Simulation summary

Ba2ScO3F (P4/nmm), -1.6% uniaxial strain along [001] by DFT-HSE06 → theoretical minimum vertical band gap 5.314 eV, energy difference ΔE with respect to the unstrained lattice 1.364 meV per atom, uniaxial tensile stress (negative in compression) -1.661 GPa
BaSrCa$_{2}$O$_{2}$S$_{2}$ (P3m1, #156) by DFT-HSE06 → theoretical minimum vertical band gap 4.307 eV
AlSb (F$\bar{4}$3m, #216), -1% uniaxial strain along [111] by DFT-r2SCAN → theoretical minimum vertical band gap 1.978 eV [experiment: unstrained AlSb (zincblende, F-43m): smallest direct gap = 2.39 eV (at zone centre, extrapolated to 0 K)]
Ba$_{2}$ZrPdO$_{6}$ (Fm$\bar{3}$m, #225) by DFT-PBEsol → theoretical minimum vertical band gap 1.156 eV
CsBe$_{4}$P$_{3}$ (P4/mmm, #123), -1% uniaxial strain along [100] by DFT-r2SCAN → theoretical minimum vertical band gap 1.135 eV
Au$_{2}$ZnSiTe$_{4}$ (I$\bar{4}$2m, #121) by DFT-HSE06 → theoretical minimum vertical band gap 0.287 eV
Ag$_{2}$HfCl$_{6}$ (R$\bar{3}$, #148) by DSH → theoretical minimum vertical band gap 6.109 eV
LuTaO$_{4}$ (Cmcm, #63) by DFT-HSE06 → theoretical minimum vertical band gap 6.077 eV
Rb$_{2}$Mg$_{2}$PAs (P4mm, #99) by DFT-HSE06 → theoretical minimum vertical band gap 2.093 eV
SrTiN$_{2}$ (P4/nmm, #129) by HSEsol → theoretical minimum vertical band gap 1.869 eV [experiment: band gap = 1.63 eV (polycrystal, optical absorption edge)]
Rb$_{2}$PtP$_{2}$ (Cmcm, #63) by DFT-PBEsol → theoretical minimum vertical band gap 0.694 eV
ordered Sn$_{0.25}$Si$_{0.75}$ (P$\bar{3}$m1, #164), at 3 GPa by TASK → theoretical minimum vertical band gap 0.772 eV
β-BeO by DFT-HSE06 → theoretical minimum vertical band gap 9.080 eV [experiment: BeO (P63mc): band gap = 10.5 eV (300 K, average over anisotropy)]
Ba4PbTe5 (I4/mmm) by DFT-PBEsol → theoretical minimum vertical band gap 1.434 eV
CsK$_{2}$InCl$_{6}$ (R3, #146), +2% biaxial strain in the (0001) plane by B3PW91 → theoretical minimum vertical band gap 5.547 eV
BeCdO$_{2}$ (I$\bar{4}$2d, #122), at 1.5 GPa by DFT-HSE06 → theoretical minimum vertical band gap 3.023 eV
AlIn$_{3}$S$_{2}$Se$_{4}$ (Cm, #8) by DFT-PBEsol → theoretical minimum vertical band gap 1.349 eV
AuAlSe$_{2}$ (I$\bar{4}$2d, #122) by PBEsol+SOC (remark: doubtful: the gap is so narrow that the bands may be crossed or inverted) → theoretical minimum vertical band gap 0.023 eV
ZnMoN$_{2}$ (P6$_{3}$/mmc, #194), +0.75% biaxial strain in the (10-10) plane by TM → theoretical minimum vertical band gap 1.497 eV
CdZnS2 (P3m1) by DFT-HSE06 → theoretical minimum vertical band gap 2.363 eV
In3Ga5P2As6 (R3m), +2.4% shear strain between [1-100] and [0001] by GW (G₀W₀@r2SCAN) → theoretical minimum vertical band gap 0.773 eV
LuInW$_{2}$O$_{8}$ (P$\bar{3}$m1, #164) by HSE12s → theoretical minimum vertical band gap 5.254 eV
BN (P$\bar{6}$m2, #187), -1.5% uniaxial strain along [1-100] by DFT-HSE06 → theoretical minimum vertical band gap 5.902 eV [experiment: BN (hexagonal (h-BN), P63/mmc): smallest direct gap = 6.4 eV (film, 300 K, photocurrent spectroscopy)]
Sr$_{3}$Sc$_{2}$Li$_{2}$O$_{5}$Se$_{2}$ (I4/mmm, #139) by DFT-HSE06 → theoretical minimum vertical band gap 4.214 eV
Mg2GeSiAs4 (I-4) by DFT-HSE06 → theoretical minimum vertical band gap 1.913 eV, directionally averaged hole effective mass (harmonic mean) 0.244 m₀, G$_{Hill}$ 30.81 GPa, Hill-averaged Young's modulus 79.43 GPa, elastic tensor component C$_{11}$ 99.21 GPa, elastic tensor component C$_{12}$ 44.86 GPa
Mg2C3 (C2/m) by HISS → theoretical minimum vertical band gap 3.485 eV
Mg$_{2}$V$_{2}$O$_{7}$ (P$\bar{1}$, #2), -0.8% uniaxial strain along [100] by DFT-HSE06 → theoretical minimum vertical band gap 4.356 eV
GaB$_{2}$P$_{3}$ (P3m1, #156), +1.6% biaxial strain in the (0001) plane by DFT-HSE06 → theoretical minimum vertical band gap 1.943 eV, energy difference ΔE with respect to the unstrained lattice 6.842 meV per atom, mean in-plane stress σ$_{∥}$ (positive = tensile) 4.655 GPa
AgGaGeSe$_{4}$ (I$\bar{4}$, #82), +1.2% uniaxial strain along [100] by DFT-HSE06 → theoretical minimum vertical band gap 2.238 eV, energy difference ΔE with respect to the unstrained lattice 0.377 meV per atom, uniaxial tensile stress (negative in compression) 0.390 GPa [experiment: unstrained Ag0.5Ga0.5Ge0.5Se2 (alloy, I-42d): band gap = 1.86 eV]
NaCuMgSnSe$_{4}$ (I$\bar{4}$, #82) by DFT-HSE06 → theoretical minimum vertical band gap 1.570 eV, directionally averaged hole effective mass (harmonic mean) 0.704 m₀
RaSe (Fm-3m), on the lattice of RaTe by DFT-HSE06 → theoretical minimum vertical band gap 2.637 eV
BaSrNBr (R3m) by LAK → theoretical minimum vertical band gap 2.171 eV